Compound & Space group & System & observed & Functional & Remark & Result \\
\hline
GeSe & R-3m & on the lattice of GeTe & unstrained GeSe (gamma, hexagonal layered, P63mc): highest zone-centre phonon 269 cm⁻¹ (Raman spectroscopy) & DFT-LDA & without LO-TO splitting & highest phonon wavenumber at q = 0 (without LO–TO splitting) 214 cm⁻¹ \\
VMo$_2$SiC$_4$ & P3m1 & - & - & DFT (PBEsol) & - & E$_{form}$ 0.3 eV/atom \\
Pt2AgAu5 & I4/mmm & -1% uniaxial strain along [110] & - & r2SCAN+rVV10 & - & density of states within about 0.2 eV of the Fermi energy 0.387 states/eV per atom \\
Ta (elemental tantalum) & Im$\bar{3}$m & -0.5% (111) biaxial strain & unstrained Ta (Im-3m): plasma energy 6.2 eV & DFT-LDA & - & density of states within about 0.2 eV of the Fermi energy 1.380 states/eV per atom; mean carrier speed at the Fermi energy 5.898 10⁵ m/s; intraband plasma frequency ω$_p$ (isotropic average) 8.999 eV; Drude ħω_p (ab-plane component) 8.998 eV; intraband plasma energy for polarisation parallel to the c axis 9.001 eV; direction-averaged resistivity scaling figure of merit (ρ$_{0λ}$) 4.147 10⁻¹⁶ Ω m² \\
NiPtBi$_2$ intermetallic & P$\bar{3}$m1 & - & - & HSEsol & - & calculated VBM–CBM gap 0.0 eV \\
NaLi$_2$Ac$_3$Sb$_3$H$_3$ & R3 & - & - & DFT (PBEsol) & - & calculated density 7.130 g/cm³; mean nearest-neighbour distance 2.404 angstrom; a 8.037 angstrom; unit-cell edge length c 13.57 angstrom; mean Li NN distance 2.092 angstrom; mean Na NN distance 2.353 angstrom \\
yttrium gallium fluoride YGaF$_6$ & Fm$\bar{3}$m & +2% biaxial (001) strain at constant perpendicular cell length & - & GLLB-SC & - & calculated minimum vertical band gap 11.41 eV \\
BaSrCdP2 & Cmc21 & - & - & DFT (PBEsol) & without LO-TO splitting & highest phonon wavenumber at q = 0 (without LO–TO splitting) 259 cm⁻¹ \\
ZnIn$_2$GeO$_6$ & P$\bar{3}$m1 & in the ZnGa$_2$GeO$_6$ lattice & - & HSE06+D3(BJ) & - & calculated minimum vertical band gap 1.313 eV \\
Co8Si3Ge & Pm-3m & - & - & PET-OMat-S (machine-learned potential) & - & highest Γ-point phonon frequency of the simulation cell 411.6 cm⁻¹; ΔE$_{mix}$ vs. Fm$\bar{3}$m Co$_2$Si and Fm$\bar{3}$m Co$_2$Ge 2.303 meV atom⁻¹ \\
Hf$_2$NbCN & R3m & - & - & DFT (PBEsol) & - & basal-plane ρλ 34.59 10⁻¹⁶ Ω m²; ρλ along the c-axis 25.32 10⁻¹⁶ Ω m²; Poisson's ratio (Voigt–Reuss–Hill average) 0.257; v$_L$ (polycrystal) 5.817 km/s; S-wave velocity of the polycrystalline material 3.326 km/s; Debye temperature Θ$_D$ from the average sound velocity 462.6 K \\
La$_3$YRh$_4$ intermetallic & Cm & - & - & DFT (PBEsol) & - & calculated VBM–CBM gap 0.0 eV \\
Nb$_2$Os intermetallic & P$\bar{3}$m1 & - & - & MACE-MPA-0 (machine-learned potential) & without LO-TO splitting & highest phonon wavenumber at q = 0 (without LO–TO splitting) 249 cm⁻¹ \\
ZnNi$_2$In intermetallic & P4/mmm & - & - & rMS-RPBEl & - & cell volume per atom 14 Å^3/atom \\
NiWO$_4$ (nickel tungsten oxide) & P2/c & +0.75% (010) biaxial strain & - & optB88-vdW & not the ground state & magnetic moment per atom 0.3 μB per atom \\
indium germanide InGe$_2$ & C2/m & - & - & DFT-LDA & without LO-TO splitting & highest phonon wavenumber at q = 0 (without LO–TO splitting) 125 cm⁻¹ \\
ordered Na$_{1.5}$Li$_{0.5}$Te & P$\bar{4}$m2 & - & - & SevenNet-l3i5+D3(BJ) (machine-learned potential) & - & E$_{form}$ -0.9 eV/atom \\
Zr2VZn & P4/mmm & - & - & r2SCAN meta-GGA & - & calculated density 6.768 g/cm³; mean nearest-neighbour distance 2.863 angstrom; a 3.345 angstrom; unit-cell edge length c 6.553 angstrom; average of the 14 shortest interatomic distances from the Zr site 3.068 angstrom \\
Co$_3$CuAl$_2$ intermetallic & P4mm & +3% biaxial (001) strain at constant perpendicular cell length & - & MACE-MPA-0 (machine-learned potential) & without LO-TO splitting & highest phonon wavenumber at q = 0 (without LO–TO splitting) 258 cm⁻¹ \\
SnPo & F-43m & - & - & r2SCAN+rVV10+SOC & - & cell volume per atom 48 Å^3/atom \\
Bi2Ti4O11 & C2/m & +2% biaxial strain in the (001) plane, other dimensions held & - & PET-OMat-S (machine-learned potential) & - & lowest q = 0 optical phonon frequency ν$_{opt}$ (minus sign if imaginary) -69.91 cm⁻¹ \\
scandium gold antimonide ScAu$_2$Sb & I4/mmm & - & - & rev-vdW-DF2 & doubtful: it includes the strain energy of another functional's geometry & E$_{form}$ -0.5 eV/atom \\
Y$_3$Ni$_2$Ag intermetallic & P4/mmm & - & - & HSE06 hybrid DFT & - & density of states within about 0.2 eV of the Fermi energy 0.534 states/eV per atom; modulus of rigidity (Hill average) 36.01 GPa; Hill-averaged Young's modulus 93.65 GPa; elastic stiffness constant C$_{11}$ 149.1 GPa; elastic stiffness constant C$_{12}$ 36.60 GPa; elastic stiffness constant C$_{13}$ 50.04 GPa \\
Pt$_7$Ni intermetallic & Fm$\bar{3}$m & - & - & HSE06 hybrid DFT & - & electron spin polarization in an energy window around E$_F$ -50.66 %; modulus of rigidity (Hill average) 83.15 GPa; Hill-averaged Young's modulus 226.9 GPa; elastic stiffness constant C$_{11}$ 350.8 GPa; elastic stiffness constant C$_{12}$ 242.5 GPa; elastic stiffness constant C$_{44}$ 110.9 GPa \\
Li5PS & P4/mmm & +1.6% uniaxial strain along [001] & - & DFT-LDA & - & calculated minimum vertical band gap 2.010 eV \\
GaAlS2Se & Cm & -1.2% uniaxial strain along [010] & - & DFT (PBEsol) & - & calculated VBM–CBM gap 1.8 eV \\
CsCl-type RhIn & - & - & - & SCAN & - & mean carrier speed at the Fermi energy 3.853 10⁵ m/s \\
vanadium platinum nitride V$_3$PtN & Pm$\bar{3}$m & - & - & r2SCAN meta-GGA & - & lowest q = 0 optical phonon frequency ν$_{opt}$ (minus sign if imaginary) 149.5 cm⁻¹ \\
magnesium lead zinc telluride MgPb$_2$ZnTe$_4$ & R3m & in the MgHg$_2$ZnTe$_4$ lattice & - & MACE-MPA-0 (machine-learned potential) & without LO-TO splitting & highest phonon wavenumber at q = 0 (without LO–TO splitting) 263 cm⁻¹ \\
GaAl$_3$As$_3$Sb & Amm2 & - & - & DFT (PBEsol) & - & modulus of rigidity (Hill average) 36.33 GPa; Hill-averaged Young's modulus 91.80 GPa; Poisson's ratio (Voigt–Reuss–Hill average) 0.264; hardness (Vickers, empirical estimate) 5.485 GPa; v$_L$ (polycrystal) 5.166 km/s; S-wave velocity of the polycrystalline material 2.927 km/s \\
lanthanum copper oxide LaCuO$_2$ & C2/m & - & LaCuO2 (delafossite, R-3m): bulk modulus 154 GPa (powder, 298 K, 3rd-order Birch-Murnaghan fit, high-pressure XRD) & r2SCAN meta-GGA & - & incompressibility 109 GPa \\
Y$_4$Se$_3$SCl$_4$ & Fmm2 & - & - & r2SCAN+D3(BJ) & - & cell volume per atom 28 Å^3/atom \\